When Ni2AlFe (P4/mmm) (+1.5% uniaxial strain along [001]) is calculated with DFT (PBE), the cell volume per atom is 11.8 Å³/atom.
We ran PBE+D3(BJ) on Ba$_{2}$AgO$_{6}$I (Fm$\bar{3}$m) (at 3 gigapascals) and found that its cell volume per atom is 15.0 Å³/atom.
When NaReS$_{4}$ (I4$_{1}$/amd) is calculated with PET-MAD-S 1.6 (machine-learned potential), the cell volume per atom is 27.7 Å³/atom.
We ran vdW-DF-C09 on TaSe2 (P63/mmc) and found that its cell volume per atom is 21.8 Å³/atom. When TaSe2 (P63/mmc) is measured, the volume is 21.58 Å³/atom (diffraction).
When ordered Mg$_{1.5}$Cd$_{1.5}$CuO$_{4}$ (Pmm2) is calculated with DFT (PBE), the cell volume per atom is 11.4 Å³/atom.
When ordered Sn$_{0.3}$Ge$_{0.3}$Si$_{0.4}$ (Imm2) (biaxially strained by -0.75% in the (001) plane) is calculated with DFT (PBEsol), the cell volume per atom is 25.0 Å³/atom.
When Cr$_{7}$SbO$_{12}$ (Cm) is calculated with PBE+U, the cell volume per atom is 10.7 Å³/atom.
When Zr$_{3}$Al$_{3}$C$_{5}$ (P6$_{3}$/mmc) is calculated with DFT (PBEsol), the cell volume per atom is 12.0 Å³/atom.